How well do first-principles methods describe C6H10O2N2·H2O (P-1)?

Volume: calculated: r2SCAN+rVV10 8.02 Å³/atom | measured: 8.55 Å³/atom (diffraction)